lutetium cobalt germanide LuCo₂Ge₂ (I4/mmm, no. 139), +1.5% uniaxial strain along [001] / DFT-r2SCAN / mean atomic volume 15 Å³/atom
scandium chromium indium sulfide Sc₆Cr₂InS₃ (C2/m, no. 12) / r²SCAN+rVV10 (remark: not the ground state) / mean atomic volume 20 Å³/atom
lanthanum copper oxide LaCuO₃ (R3̄c, no. 167) / DFT-r2SCAN / mean atomic volume 11 Å³/atom [measured: volume = 11.54 Å³/atom (diffraction)]
HfZrSe2Te2 (C2/m), -2.4% biaxial strain in the (100) plane / HSE06+D3(BJ) / mean atomic volume 25 Å³/atom
VTe₂ (vanadium(IV) telluride) (P3̄m1, no. 164) / DFT (LDA) (remark: doubtful) / mean atomic volume 23 Å³/atom [measured: VTe2 (C2/m): volume = 24.47 Å³/atom (diffraction)]
TiTaNi₂Al₄ intermetallic (Pmm2, no. 25), -3% uniaxial strain along [001] / DFT-HSE06 / mean atomic volume 14 Å³/atom
MnSe₂ (manganese diselenide) (P6₃/mmc, no. 194) / BEEF-vdW (remark: not the ground state) / mean atomic volume 22 Å³/atom [measured: MnSe2 (Pa-3): volume = 22.02 Å³/atom (diffraction)]
In₂S₃ (diindium trisulfide) (C2/m, no. 12) / DFT (LDA) / mean atomic volume 22 Å³/atom [measured: In2S3 (R-3c): volume = 21.83 Å³/atom (diffraction)]
CuAgB₂S₄ (I4̄, no. 82), -1.2% biaxial strain in the (100) plane / r²SCANh / mean atomic volume 15 Å³/atom
ScCuSe2 (P-3m1) / DFT-r2SCAN / mean atomic volume 19 Å³/atom
ordered MgS₀.₂₅Se₀.₇₅ (Pm3̄m, no. 221), at 6 GPa / DFT (LDA) / mean atomic volume 18 Å³/atom
RhCo₃Zn₄ intermetallic (P4/mmm, no. 123) / PET-OMat-S (machine-learned potential) / mean atomic volume 13 Å³/atom
Sr2AuAs (R3m) / r²SCAN+D3(BJ) / mean atomic volume 32 Å³/atom
actinium yttrium thallium telluride Ac₂YTl₃Te₆ (C2/m, no. 12), +2% biaxial strain in the (010) plane / DFT-HSE06 / mean atomic volume 40 Å³/atom
LaAg₂GeSi (I4mm, no. 107), +2.4% biaxial strain in the (001) plane / DFT-HSE06 / mean atomic volume 21 Å³/atom
MgCN₂ (magnesium carbodiimide) (R3̄m, no. 166), -1.6% uniaxial strain along [11-20] / PET-MAD-S 1.6 (machine-learned potential) / mean atomic volume 11 Å³/atom